First-principles data

Y3Ni3Cu in Cmcm by r²SCAN -> K0 94 GPa
Ti11O18 in P1, (001) surface by r²SCAN -> surface energy per unit area 1.22 J/m²
Cu15Al4Sn in P4/mmm, No. 123 by r²SCAN -> ΔHf -0.13 eV per atom
Gd2ZrO5 in P2_1/c, No. 14 by r²SCAN -> ΔHf -3.72 eV per atom
B1 tantalum carbide by LDA -> mean atomic volume 10.8 Å3/atom; vs measured: volume = 11.04 Å³/atom (diffraction)
KScTe2 in R-3m, No. 166 by r2SCAN+rVV10 -> mean atomic volume 31.9 Å3/atom
Pd4GaSi(114) surface in Pnma, No. 62 by r²SCAN -> adsorption energy E_ads of H at the r2SCAN level -0.52 eV, adsorption energy E_ads of S at the r2SCAN level -1.236 eV, E_ads(H) − E_ads(S) (r2SCAN) 0.72 eV
Pb7SnTe8(100) surface in Fm-3m, No. 225 by the study of adsorption in HSE06+D4 (starting from r2SCAN+rVV10's structures) (remark: on one of two sides that nearly tie) -> HSE06-D4 Ead of S 0.88 eV, ΔE_O* − ΔE_S* at the HSE06-D4 level 1.195 eV
olivine-type Ca2SiSe4, gap: HSE06, wavelength: 589, thickness: 500 by r2SCAN with independent particles and HSE06's gap, at long wavelengths -> zero-frequency IPA refractive index n(0) 2.19, long-wavelength birefringence in the independent-particle approximation 0.050
barium dititanate (BaTi2O5) in C2, No. 5 by r²SCAN -> calculated density 5.09 g/cm^3, formation energy with respect to competing phases 5 meV atom⁻¹, cohesion energy 6.58 eV per atom; vs measured: density = 5.2 g/cm³ (monoclinic, single crystal)
In2Ga4O9(010) surface in P-1, No. 2 by r2SCAN+rVV10 -> semilocal IP 6.90 eV, χ (semilocal DFT) 4.40 eV
CaNb3O6 in Immm, No. 71 by r2SCAN+rVV10 -> elongation of the Wulff shape 1.402, flatness of the crystal's equilibrium form 1.39, largest {hkl} Wulff area fraction 66 %, Wulff-shape surface energy Σγ_hkl A_hkl/ΣA_hkl 1.11 J/m², 5 nm particle formation energy -2.813 eV per atom, sphericity Ψ of the equilibrium particle shape 0.84
ScRh3Ge2 in P6_3/mmc, No. 194 by r²SCAN -> total magnetic moment per atom 0.00 μB per atom
Ba3(BO3)As in P6_3/mmc, No. 194 by the study of doping limits (r2SCAN, against HSE06's band edges) -> upper limit of the Fermi level under n-type doping, measured down from the CBM -0.16 eV, p-type pinning energy relative to the VBM -0.34 eV
LiGe3SbTe5 in R3m, No. 160, neutral vacancy on the Te sublattice, Te-rich chemical potentials by r2SCAN+rVV10 -> defect formation energy 1.65 eV
Pt2CdSb(111) surface in Fm-3m, No. 225 by r2SCAN+rVV10 -> work function φ 4.81 eV
Co14Ni in P42/mnm by r²SCAN -> minimum anti-site pair energy -0.08 eV
Ti4WC5 in C2/m, No. 12 by r²SCAN -> total magnetic moment per atom 0.00 μB per atom
NaHf3N4 in P63/mmc by r²SCAN -> calculated density 10.32 g/cm^3, cohesion energy 6.61 eV per atom, D(EF) 0.148 per eV per atom
CaS in F-43m by r2SCANh -> calculated E_gap 4.71 eV; vs measured: CaS (Fm-3m): band gap = 4.41 eV
MnRh4In3 in P4/mmm, No. 123 by r2SCAN+rVV10 -> mean atomic volume 15.7 Å3/atom
NaYZn17 in R3m by r²SCAN -> average vacancy-set energy 0.69 eV
alpha-tellurium dioxide in P4_12_12, No. 92, Sb replacing Te by the study of a defect (r2SCAN, along one configuration coordinate) -> defect Huang-Rhys factor S 13.8, room-temperature linewidth of the acceptor emission band 0.622 eV
GaCrTeO6 in P4_2nm, No. 102 by r2SCAN+rVV10 -> electron effective mass 0.76 mₑ
cesium hexachlorogermanate (Cs2GeCl6) in Fm-3m, No. 225 by r2SCANh -> mean atomic volume 30.6 Å3/atom; vs measured: volume = 29.56 Å³/atom (diffraction)
Ba11Sr4MgO16 in I4/mmm, No. 139 by r2SCAN0 -> calculated E_gap 4.53 eV
CuNbO3 in C2/m, No. 12 by a fit to the RPA's screening (on r2SCAN's bands) -> inverse screening radius 1.31 Å⁻¹
Ba3La8AgF32 in P1, No. 1 by PBE0 -> ΔHf -4.07 eV per atom
Cu6ZnGe in Pmm2, No. 25 by r²SCAN -> total magnetic moment per atom 0.00 μB per atom
KSbClF3 in Pbca by PBE0 -> calculated smallest valence-to-conduction band separation at the same k-point 6.53 eV, calculated density 3.39 g/cm^3; vs measured: density = 3.5 g/cm³ (measured density)
RbNa5As2 in Immm by r2SCAN+rVV10 -> elongation of the Wulff shape 1.05, flatness of the crystal's equilibrium form 1.1, largest {hkl} Wulff area fraction 26 %, Wulff-shape surface energy Σγ_hkl A_hkl/ΣA_hkl 0.37 J/m², 5 nm particle formation energy -0.388 eV per atom, sphericity Ψ of the equilibrium particle shape 0.94
Lu2IrIn in P4/mmm, No. 123 by r2SCAN+rVV10 -> elongation of the Wulff shape 1, flatness of the crystal's equilibrium form 1.01, Wulff-shape surface energy Σγ_hkl A_hkl/ΣA_hkl 1.36 J/m², 5 nm particle formation energy -0.566 eV per atom, sphericity Ψ of the equilibrium particle shape 0.94